Comparing methods with experiment: volume

Ca2InN (Cmcm). Calculations give 21.45 Å³/atom with WC, 21.39 Å³/atom with PET-OMAD-S (machine-learned potential), 22.49 Å³/atom with PET-OMat-S (machine-learned potential), 21.34 Å³/atom with DFT (PBEsol), 22.41 Å³/atom with DFT (PBE), 21.65 Å³/atom with r2SCAN+rVV10, 20.42 Å³/atom with DFT-LDA and 21.98 Å³/atom with r2SCAN meta-GGA. In the lab it is 22.16 Å³/atom (diffraction).

CeNi2Al5 (Immm). Calculations give 16.75 Å³/atom with DFT (PBE) and 16.64 Å³/atom with r2SCAN meta-GGA. In the lab it is 16.70 Å³/atom (diffraction).

C8H7CdFO6 (P-1). Calculations give 9.83 Å³/atom with r2SCAN+rVV10. Measurements give 10.26 Å³/atom (294 K, diffraction).

NaTl2MoF6 (Fm-3m). Calculations give 16.92 Å³/atom with DFT (PBE), 15.99 Å³/atom with r2SCAN+U, 17.62 Å³/atom with MACE-MPA-0 (machine-learned potential), 15.77 Å³/atom with DFT (PBEsol), 16.3 Å³/atom with HISS, 16.34 Å³/atom with MS1, 15.91 Å³/atom with r2SCAN meta-GGA and 16.53 Å³/atom with HSE06 hybrid DFT. Measurements give 16.17 Å³/atom (diffraction).